crystal	symmetry	system	lab value	method	remark	result
cubic Au6InO8	Fm-3m	-	-	rSCAN	doubtful: it includes the strain energy of another functional's geometry	formation enthalpy -0.32 eV per atom
rhombohedral SrZrSb2	R-3m	on the lattice of SrTiSb2	-	PBEsol	-	computed energy gap 0.00 eV
tetragonal BaCoGa6	P4/mmm	at 5 GPa	-	r²SCAN	-	relative change in volume ΔV/V_0 -5.758 %
tetragonal Sr2OPo	P4/nmm	-	-	r²SCAN	-	a 4.843 Å; lattice parameter c 9.663 Å; ρ_calc 5.864 g/cm³; mean nearest-neighbour distance 2.680 Å
CuCNS	P63mc	-	a = 3.85, c = 10.938 Å; CuCNS (phase not stated): density 2.84 g/cm³	HSE06	-	a 3.888 Å; lattice parameter c 10.94 Å; ρ_calc 2.820 g/cm³; mean nearest-neighbour distance 1.476 Å; shortest C nearest-neighbour distance 1.161 Å; longest C bond length in the first coordination shell 1.161 Å
CaTl2Bi2	P63/mmc	-	-	MACE-MPA-0 (machine-learned potential)	-	V/N 37.9 Å³/atom
monoclinic lead zirconium oxide	P21/m	+2.4% uniaxial strain along [010]	unstrained PbZrO3 (Pbam): volume 14.25 Å³/atom (300 K, diffraction)	PBEsol	-	V/N 13.9 Å³/atom
trigonal Sr3Al3Ge2TaO14	P321	-	-	SCAN	-	computed energy gap 4.71 eV
monoclinic Rh6NiCu	C2/m	-	-	PBEsol	-	formation enthalpy 0.04 eV per atom
cubic CoNiAl2	Fm-3m	-	-	EAM (force field)	-	bulk modulus 117 GPa
MgHfYAg	P4mm	-	-	PBEsol	-	density of states within about 0.2 eV of the Fermi energy 1.030 states/eV per atom; mean Fermi velocity ⟨v_F⟩ 2.704 10⁵ m/s
cubic MgMnCoPt	F-43m	-	-	MACE-MPA-0 (machine-learned potential)	-	bulk modulus 146 GPa
H4NiO2Br2	C2/m	-	-	M08-SO	-	net magnetic moment μ 0.22 μB/atom
tetragonal AgGa6Sn	P4/mmm	-	-	PET-MAD-S 1.6 (machine-learned potential)	-	V/N 18.9 Å³/atom
trigonal ScTi3Bi2P2	P3m1	-	-	LDA	-	bulk modulus 111 GPa
SnVMoS6	P3m1	at 1 GPa	-	WC	-	net magnetic moment μ 0.12 μB/atom
alpha-CO	P213	-2.4% uniaxial strain along [001]	CO (P213): refractive index 1.3 (film, at 632.8 nm, 20 K, laser interferometry)	r2SCAN+D3(BJ)	-	strong-absorption onset (α = 10 μm⁻¹) 6.410 eV; power reflection coefficient at 589 nm 3.114 %; real refractive index (589 nm) 1.429; k at 589 nm 0.000; real refractive index (193 nm) 1.900; k at 193 nm 0.155
tetragonal AgNi2VS4	P-42m	+2% biaxial strain in the (001) plane	-	PBEsol	-	strain component in the direction normal to (001) -1.112 %
TiAl3-type VPt3	-	-	saturation moment per atom 0.025 μB (4.2 K, high-field magnetization to 150 kOe)	WC	-	net magnetic moment μ 0.15 μB/atom
rhombohedral W2MoRh	R-3m	on the lattice of W2MoCo	-	HSE06	-	density of states within about 0.2 eV of the Fermi energy 0.850 states/eV per atom; mean Fermi velocity ⟨v_F⟩ 4.886 10⁵ m/s
triclinic C6H8Al2O4	P-1	-	-	PET-OMat-S+D3(BJ) (machine-learned potential)	-	V/N 9.5 Å³/atom
tetragonal SrZrN2	I-42d	at 4.5 GPa	-	r2SCAN-L	-	harmonic average of the effective mass of holes over crystal directions 1.065 m_0
RhCo2Ni	Pmm2	+0.75% biaxial strain in the (001) plane	-	PBEsol	-	half-trace of the in-plane stress tensor (compression negative) 3.180 GPa
Zr3Pt4P4	I-42m	-	-	HISS	-	computed energy gap 1.56 eV